First-principles data

compound & symmetry & system & method & remark & result & observed \\
\hline
MnVP$_2$ & Pmn2$_1$ & -2% [100] uniaxial strain & PBEsol & - & unit cell dimension a 3.011 Å; cell length b 5.305 Å; c lattice constant 5.958 Å; theoretical density 5.857 g/cc; average nearest-neighbor distance 2.303 Å; shortest V–neighbor distance in the first coordination shell 2.296 Å & - \\
InGaAsSb & Pmm2 & -2.25% uniaxial strain along [010] & PET-OMat-S (machine-learned potential) & - & mean atomic volume 29.5 A^3/atom & - \\
BaHfInGe2 & Cmmm & - & PBE & - & N(E) within ~0.2 eV of E$_F$ 0.391 states/eV per atom & - \\
PbSiP$_2$ & R3m & pressure: 2 GPa & rev-vdW-DF2 & - & calculated energy gap 0.00 eV & - \\
LiLaBi2O7 & I-4m2 & - & LDA & - & theoretical density 7.041 g/cc; average nearest-neighbor distance 2.117 Å; unit cell dimension a 4.029 Å; c lattice constant 19.63 Å; average of the 6 shortest interatomic distances from the Bi site 2.116 Å & - \\
Na$_4$FeO$_3$ & Cc & +2% [001] uniaxial strain, lateral dimensions fixed & PBEsol & doubtful & hole effective mass (harmonic mean over directions) 2.244 m0 & - \\
MgSiN2 & R3m & +3% biaxial strain in the (0001) plane & PET-OMat-S+D3(BJ) (machine-learned potential) & - & E(ε) − E(0) 22.30 meV atom⁻¹; average in-plane stress (σ$_{xx}$ + σ$_{yy}$)/2 (tensile > 0) 10.38 GPa & - \\
Fe$_2$Co$_3$Pt$_3$ & P$\bar{4}$m2 & +2.4% [001] uniaxial strain & EAM (force field) & - & mean atomic volume 12.4 A^3/atom & - \\
SiO$_2$ (silicon dioxide) & Pna2$_1$ & (001) plane strained biaxially by +3%, remaining dimensions unchanged & HSE06@PBE & - & calculated minimum direct energy gap 7.238 eV & unstrained SiO2 (P42/mnm): optical gap = 8.75 eV (single crystal, 290 K, optical absorption threshold) \\
SnSi$_4$CGe$_4$ & Cm & +1.6% isotropic strain within the (001) plane & PBEsol & - & N(E) within ~0.2 eV of E$_F$ 0.085 states/eV per atom; E(ε) − E(0) 5.041 meV atom⁻¹; average in-plane stress (σ$_{xx}$ + σ$_{yy}$)/2 (tensile > 0) 2.564 GPa & - \\
ordered Si$_{2.5}$Ge$_{0.5}$N$_4$ & Cc & -2.4% [100] uniaxial strain, lateral dimensions fixed & revPBE+D3(BJ) & doubtful & hole effective mass (harmonic mean over directions) 1.477 m0 & - \\
TaO2F & P42/mmc & at 4.5 GPa & PBE & - & relative volume change -2.320 % & - \\
cubic perovskite CsHgF$_3$ & Pm$\bar{3}$m & - & RPBE & - & mean atomic volume 21.7 A^3/atom & volume = 19.09 Å³/atom (diffraction) \\
ferroelectric LiTaO3 & R3c & - & PBEsol & - & ε(0) 40.4 & static permittivity = 43 (298 K) \\
ordered CuS$_{0.5}$Te$_{0.5}$ & Cm & - & PBEsol & - & mean first-shell distance at the Cu site 2.223 Å & - \\
ordered Si$_{0.5}$Ge$_{2.5}$N$_4$ & I$\bar{4}$ & +0.75% isotropic strain within the (001) plane & PBEsol & - & relative change in the (001) interplanar spacing -0.852 % & - \\
TaNb$_3$VN$_5$ & R3m & pressure: 4 GPa & r2SCAN & - & N(E) within ~0.2 eV of E$_F$ 0.504 states/eV per atom & - \\
IrS2 & P63/mmc & - & r2SCAN & doubtful: it includes the strain energy of another functional's geometry & relative energy E$_{rel}$ (reference: Pnma structure) 603.5 meV atom⁻¹ & - \\
TaWMo$_3$As$_5$ & P3m1 & lattice fixed to that of TaWMo$_3$P$_5$ & LDA & - & N(E) within ~0.2 eV of E$_F$ 0.390 states/eV per atom & - \\
1T-TiSe2 & P-3m1 & -2.4% biaxial strain in the (0001) plane & r2SCAN+rVV10 & without LO-TO splitting & highest optical phonon frequency at Γ 322 cm^-1 & - \\
AlB$_3$N$_4$ & Pmm2 & pressure: 1 GPa & PBE0@PBE & - & calculated minimum direct energy gap 4.854 eV & - \\
SrPbAsI & Pmm2 & at 0.5 GPa & PBE & - & mean atomic volume 46.9 A^3/atom & - \\
AgAl$_3$ & P4/mmm & -2% isotropic strain within the (001) plane & PBE & - & average in-plane stress (σ$_{xx}$ + σ$_{yy}$)/2 (tensile > 0) -4.104 GPa & - \\
SnMoS4 & P-6m2 & - & PBEsol & doubtful: it includes the strain energy of another functional's geometry & enthalpy of formation -0.47 eV atom⁻¹ & - \\